First-principles data

CaBeIrO5 (C2/c); r2SCAN; calculated density: 6.06 g/cc; cohesive energy: 5.33 eV atom⁻¹
SrMnSi2O6 (C2/c); r2SCAN+U; largest atom-resolved magnetic moment: 4.26 Bohr magnetons; saturation magnetisation μ_0M_s: 0.00 T; energy of the lowest non-ferromagnetic order relative to the ferromagnetic state: -2 meV per magnetic atom
ThIrPd (I4/mmm); r2SCAN; formation energy per atom: -0.81 eV atom⁻¹
CaIn2S4 (Imma); HSE06; computed electronic band gap: 1.38 eV [observed: CaIn2S4 (Fd-3m): optical gap = 2.03 eV (powder, direct, hydrothermal microspheres, UV-Vis DRS Tauc plot)]
RbSnCl3 (P213); HSE06; computed electronic band gap: 4.45 eV
Cs2Hg2O3 (Imm2); r2SCAN; magnetization M: 0.00 Bohr magnetons per atom
MnRuRhSb (F-43m); r2SCAN; formation energy per atom: -0.37 eV atom⁻¹
calcite-type VBO3; r2SCAN+U; largest atom-resolved magnetic moment: 1.61 Bohr magnetons; saturation magnetisation μ_0M_s: 0.52 T; energy of the lowest non-ferromagnetic order relative to the ferromagnetic state: 7 meV per magnetic atom [observed: net moment = 0.362 μB/atom (from static magnetisation)]
Zr2CN (R-3m); PBE; magnetization M: 0.00 Bohr magnetons per atom
Li3PS4 (I-42m); G₀W₀@r2SCAN, before the exciton; computed fundamental gap from G0W0 without electron–hole interaction: 5.05 eV
Pu3Pb (Pm-3m); r2SCAN; calculated density: 13.97 g/cc; energy relative to competing phases: -169 meV/atom; cohesive energy: 3.60 eV atom⁻¹; total density of states (TDOS) at EF: 2.31 per eV per atom
Hf5VTe2 (I4/mcm); r2SCAN+rVV10; calculated density: 11.98 g/cc; energy relative to competing phases: 26 meV/atom; cohesive energy: 5.84 eV atom⁻¹; total density of states (TDOS) at EF: 0.51 per eV per atom